First-principles data

## SrSnO3 (Cmcm), +1.6% uniaxial strain along [100]
PBEsol+D3 results
volume: 13 Å^3/atom
measured: unstrained SrSnO3 (Pnma): volume = 13.13 Å³/atom (diffraction)

## Ni₄SrO₈ (R3̄m)
PBEsol+DMFT results
maximum long-time d-shell magnetic moment in the paramagnetic phase: 1.751 μB
largest instantaneous d-shell magnetic moment: 1.824 μB

## Li6As2O6SeS (R3)
HSE06 results
computed min. direct gap: 3.384 eV
hole conductivity effective mass (directional harmonic mean): 1.812 m_e

## Ti₄SiC₂S (P6̄m2)
HSE06 results
formation energy: -1.2 eV per atom

## RbBr3 (P-1), on the lattice of KBr3
r²SCAN+SOC results
computed electronic band gap: 2.0 eV

## Ni₃Nb₂Mg (P4/mmm), +1.6% equibiaxial strain in (001)
HSEsol results
volume: 14 Å^3/atom

## L12 NiPt₃, sheared by +4.5% between the [110] and [001] axes
MEAM (force field) results
lowest zone-centre optic mode frequency (negative when imaginary): 120.2 1/cm

## Rh₄ZrMg₂Ge (P4/mmm)
r²SCAN results
basal-plane resistivity due to electron-phonon scattering at 300 K: 15.64 micro-ohm cm
c-axis electron-phonon resistivity at 300 K: 13.34 micro-ohm cm
electron-phonon coupling parameter: 0.159
conduction-electron mean free path at 300 K: 21.86 nm

## Pd (Fm-3m), +1.5% biaxial strain in the (111) plane, other dimensions held
GFN1-xTB (tight binding) results
energy difference ΔE with respect to the unstrained lattice: 7.520 meV atom⁻¹
⟨σ∥⟩ (tension positive): 4.379 GPa

## AuSi₂P₃ (Imm2)
PBEsol results
remark: without LO-TO splitting
highest-frequency Γ mode without LO–TO splitting: 516 1/cm

## InWN3 (R3c), on the lattice of YWN3
HSE06 results
computed electronic band gap: 2.2 eV

## Bi₂YLa (R3̄m), +1% biaxial strain in (101̄0), no Poisson relaxation
r²SCAN results
mean NN distance: 3.230 Å
shortest La nearest-neighbour distance: 3.314 Å
d_max from La to its first coordination shell: 3.329 Å

## InRu₃Sc₄ (P4/mmm)
HSE06 results
remark: doubtful: it includes the strain energy of another functional's geometry
formation energy: -0.7 eV per atom

## GaAl3As3Sb (P3m1), -1.2% biaxial strain in the (0001) plane
PET-MAD-S 1.6 (machine-learned potential) results
volume: 24 Å^3/atom

## Ge₂Si₂C (R3m), +1.2% equibiaxial strain in (0001)
optB88-vdW results
density of states within about 0.2 eV of the Fermi energy: 0.114 states/eV per atom

## AgLaMgCa (P4mm)
r²SCAN results
density of states within about 0.2 eV of the Fermi energy: 0.811 states/eV per atom
isotropically averaged Drude plasma energy: 3.494 eV
free-carrier plasma energy in the ab plane: 3.916 eV
unscreened plasma frequency along c: 2.442 eV
ρ × λ (directional average): 17.60 10⁻¹⁶ Ω m²
in-plane ρλ product: 13.85 10⁻¹⁶ Ω m²